First-principles data

At the SCAN+rVV10 level, an indium-for-zinc substitution (In_Zn) in La2ZnVO6 (space group R-3) (substituted fraction x = 1/4) shows a theoretical widest gap near the Fermi level of 1.359 eV and a theoretical gap between filled and empty levels of 0.000 eV.
According to r2SCAN+rVV10, Pt substituting for Pd in MnPdO4 (space group P21/c) (1 in 6) has a theoretical widest gap near the Fermi level of 0.362 eV and a theoretical gap between filled and empty levels of 0.362 eV.
According to HSE06+D3(BJ), a phosphorus-for-sulfur substitution (P_S) (1-fold site) in Bi2OS2 (space group P4/nmm) (doped with 12.5% phosphorus) has a theoretical widest gap near the Fermi level of 1.085 eV and a theoretical gap between filled and empty levels of 0.000 eV. In experiments on undoped Bi2OS2 (tetragonal layered, CeOBiS2 type, P4/nmm), the band gap is 0.99 eV (powder, diffuse reflectance).
At the DD-RSH-CAM level, tetragonal double perovskite Ba2HoTaO6 (remark: doubtful) shows a theoretical widest gap near the Fermi level of 6.106 eV.